* Lu2S2Te (Immm): DFT (r2SCAN) (remark: doubtful) κ_l,avg (300 K) 5.365 W m⁻¹ K⁻¹, orientation-averaged phonon thermal conductivity at 300 K for isotopically pure material 5.403 W m⁻¹ K⁻¹
* Al3 As2 In1 P2 (Amm2, no. 38), under uniaxial strain of +2.4% in the [100] direction: PET-OMat-S (machine-learned potential) κ_l,avg (300 K) 22.05 W m⁻¹ K⁻¹, orientation-averaged phonon thermal conductivity at 300 K for isotopically pure material 22.09 W m⁻¹ K⁻¹
* Mg1 Se3 Zn2 (I-4m2, no. 119), biaxially strained by -3% in the (001) plane: PET-OMat-S (machine-learned potential) κ_l,avg (300 K) 11.90 W m⁻¹ K⁻¹, in-plane (⊥ c) lattice thermal conductivity at 300 K 13.22 W m⁻¹ K⁻¹, orientation-averaged phonon thermal conductivity at 300 K for isotopically pure material 12.44 W m⁻¹ K⁻¹; vs lab value: unstrained Mg1 Se3 Zn2 (alloy, P63mc): thermal conductivity = 2.287 W/(m K) (295 K, photopyroelectric calorimetry)
* Si-III, at a pressure of 1.5 GPa: DFT (r2SCAN) (remark: doubtful: two programs disagree under PBEsol; metallic, and in good metals electrons carry most of the heat; the lattice part leaves out scattering by electrons, so may be too high) κ_l,avg (300 K) 33.55 W m⁻¹ K⁻¹, orientation-averaged phonon thermal conductivity at 300 K for isotopically pure material 34.63 W m⁻¹ K⁻¹; vs lab value: Si (Ia-3) at ambient pressure: thermal conductivity = 20 W/(m K) (polycrystal, 300 K, measured total)
* Al3 As1 N1 P1 (Imm2, no. 44), at a pressure of 5 GPa: PET-MAD-S 1.6 (machine-learned potential) κ_l,avg (300 K) 34.20 W m⁻¹ K⁻¹, orientation-averaged phonon thermal conductivity at 300 K for isotopically pure material 34.20 W m⁻¹ K⁻¹
* SrCaF4 (P4/mmm): DFT (r2SCAN) (remark: doubtful) κ_l,avg (300 K) 5.893 W m⁻¹ K⁻¹, in-plane (⊥ c) lattice thermal conductivity at 300 K 6.447 W m⁻¹ K⁻¹, c-axis component of the lattice thermal conductivity tensor at 300 K 4.785 W m⁻¹ K⁻¹, orientation-averaged phonon thermal conductivity at 300 K for isotopically pure material 5.905 W m⁻¹ K⁻¹; vs lab value: SrCaF4 (alloy, Fm-3m): thermal conductivity = 3.38 W/(m K) (295 K)
* Au1 In1 Li1 Sc1 (F-43m, no. 216): DFT (r2SCAN) κ_l,avg (300 K) 5.162 W m⁻¹ K⁻¹, orientation-averaged phonon thermal conductivity at 300 K for isotopically pure material 5.225 W m⁻¹ K⁻¹
* BiSeBr (R3m): PET-OMat-S+D3(BJ) (machine-learned potential) κ_l,avg (300 K) 2.667 W m⁻¹ K⁻¹, in-plane (⊥ c) lattice thermal conductivity at 300 K 3.578 W m⁻¹ K⁻¹, c-axis component of the lattice thermal conductivity tensor at 300 K 0.847 W m⁻¹ K⁻¹, orientation-averaged phonon thermal conductivity at 300 K for isotopically pure material 2.686 W m⁻¹ K⁻¹
* InBi (F-43m): DFT (r2SCAN) κ_l,avg (300 K) 8.300 W m⁻¹ K⁻¹, orientation-averaged phonon thermal conductivity at 300 K for isotopically pure material 8.306 W m⁻¹ K⁻¹; vs lab value: InBi (P4/nmm): thermal conductivity = 0.011 W/(cm K)
* Mg3ZnO4 (Pm-3m), -1% biaxial strain in the (001) plane: PET-MAD-S 1.6 (machine-learned potential) κ_l,avg (300 K) 22.03 W m⁻¹ K⁻¹, in-plane (⊥ c) lattice thermal conductivity at 300 K 22.98 W m⁻¹ K⁻¹, c-axis component of the lattice thermal conductivity tensor at 300 K 20.14 W m⁻¹ K⁻¹, orientation-averaged phonon thermal conductivity at 300 K for isotopically pure material 22.99 W m⁻¹ K⁻¹
* Al1 As1 In1 P1 (Pmm2, no. 25), biaxially strained by +3% in the (001) plane: PET-OMAD-S (machine-learned potential) κ_l,avg (300 K) 21.34 W m⁻¹ K⁻¹, orientation-averaged phonon thermal conductivity at 300 K for isotopically pure material 21.38 W m⁻¹ K⁻¹
* Al2 As2 Ga1 Sb1 (I-4m2, no. 119), at a pressure of 3 GPa: PET-OMat-S (machine-learned potential) κ_l,avg (300 K) 26.50 W m⁻¹ K⁻¹, in-plane (⊥ c) lattice thermal conductivity at 300 K 29.59 W m⁻¹ K⁻¹, orientation-averaged phonon thermal conductivity at 300 K for isotopically pure material 26.85 W m⁻¹ K⁻¹
* Al2 As3 Ga1 (I-4m2, no. 119), at a pressure of 2 GPa: PET-MAD-S 1.6+D3(BJ) (machine-learned potential) κ_l,avg (300 K) 44.49 W m⁻¹ K⁻¹, in-plane (⊥ c) lattice thermal conductivity at 300 K 47.92 W m⁻¹ K⁻¹, orientation-averaged phonon thermal conductivity at 300 K for isotopically pure material 44.96 W m⁻¹ K⁻¹
* Ca1 Cd2 Sb2 (P-3m1, no. 164), at a pressure of 2 GPa: PET-OMAD-S (machine-learned potential) (remark: doubtful) κ_l,avg (300 K) 1.761 W m⁻¹ K⁻¹, in-plane (⊥ c) lattice thermal conductivity at 300 K 1.866 W m⁻¹ K⁻¹, c-axis component of the lattice thermal conductivity tensor at 300 K 1.550 W m⁻¹ K⁻¹, orientation-averaged phonon thermal conductivity at 300 K for isotopically pure material 1.767 W m⁻¹ K⁻¹; vs lab value: Ca1 Cd2 Sb2 (P-3m1) at ambient pressure: thermal conductivity = 1.06 W/(m K) (295 K, less the electrons' part, measured total less a negligible Wiedemann-Franz part)
* MgZn2S2Te (Imm2), -2.4% uniaxial strain along [100]: DFT (r2SCAN) κ_l,avg (300 K) 9.291 W m⁻¹ K⁻¹, orientation-averaged phonon thermal conductivity at 300 K for isotopically pure material 9.660 W m⁻¹ K⁻¹
* Li3 P1 Te4 (P-43m, no. 215): DFT (r2SCAN) (remark: doubtful: two programs disagree under PBEsol) κ_l,avg (300 K) 0.754 W m⁻¹ K⁻¹, orientation-averaged phonon thermal conductivity at 300 K for isotopically pure material 0.761 W m⁻¹ K⁻¹